| Compound | Symmetry | Case | Functional | Remark | Result | experiment |
|---|---|---|---|---|---|---|
| Cs$_{2}$PbGeO$_{4}$ | C2 | - | DFT (LDA) | doubtful | hole mass (harmonic mean over directions) 3.896 m_e | - |
| ZrTi$_{3}$O$_{8}$ | Immm | +2% biaxial strain in the (001) plane | DFT-PBEsol | - | hole mass (harmonic mean over directions) 2.248 m_e; energy relative to the unstrained cell 15.24 meV/atom; mean in-plane stress, positive in tension 11.10 GPa | - |
| Pb$_{2}$HfSnO$_{6}$ | P4/mmm | - | DFT-PBE | doubtful | hole mass (harmonic mean over directions) 1.562 m_e | - |
| SnSiO4 | Pc | - | DFT-PBEsol | doubtful | hole mass (harmonic mean over directions) 5.358 m_e | - |
| orthorhombic GeS | Pnma | - | GLLB-SC | - | hole mass (harmonic mean over directions) 0.649 m_e | hole mass = 2.44 m_e (orthorhombic layered, along c, 77 K, ARPES) |
| Sr$_{2}$TiSnO$_{6}$ | I4/m | -2.4% biaxial strain in the (001) plane | optB88-vdW | doubtful | hole mass (harmonic mean over directions) 2.352 m_e | - |
| Rb4SnO4 | P-1 | +3% uniaxial strain along [100], other dimensions held | WC | doubtful | hole mass (harmonic mean over directions) 2.916 m_e | - |
| ilmenite cadmium metastannate | - | on the lattice of CaSnO3 | DFT-PBEsol | doubtful | hole mass (harmonic mean over directions) 2.523 m_e | - |
| Al2Sc4InGaN8 | Cmmm | - | DFT-PBEsol | - | hole mass (harmonic mean over directions) 0.285 m_e | - |
| B2PN | P-4m2 | -1.6% biaxial strain in the (001) plane | GFN1-xTB (tight binding) | - | hole mass (harmonic mean over directions) 0.389 m_e; energy relative to the unstrained cell 7.076 meV/atom; mean in-plane stress, positive in tension -8.206 GPa | - |
| Zn$_{4}$Te$_{3}$S | P$\bar{4}$3m | -2.4% biaxial strain in the (001) plane | rSCAN | - | hole mass (harmonic mean over directions) 0.252 m_e | - |
| TlI | - | sheet, +1% biaxial strain in its plane | DFT-r2SCAN | - | hole mass (harmonic mean over directions) 0.382 m_e | - |
| Ga$_{2}$TeSe | P3m1 | - | r2SCAN+D3(BJ) | - | hole mass (harmonic mean over directions) 0.283 m_e; shear modulus (Hill average) 17.84 GPa; Young's modulus (Hill average) 43.61 GPa; elastic constant C11 89.75 GPa; elastic constant C12 22.78 GPa | - |
| zinc aluminum sulfide | Fd$\bar{3}$m | +1.6% uniaxial strain along [110] | DFT-PBE | - | hole mass (harmonic mean over directions) 0.632 m_e; energy relative to the unstrained cell 1.626 meV/atom; uniaxial stress, positive in tension 1.863 GPa | - |
| tetragonal yttrium oxide chloride | P4/nmm | - | DFT-PBEsol | - | hole mass (harmonic mean over directions) 0.930 m_e | - |
| Li$_{2}$BiNbO$_{6}$ | R3 | - | DFT-PBEsol | doubtful | hole mass (harmonic mean over directions) 2.184 m_e | - |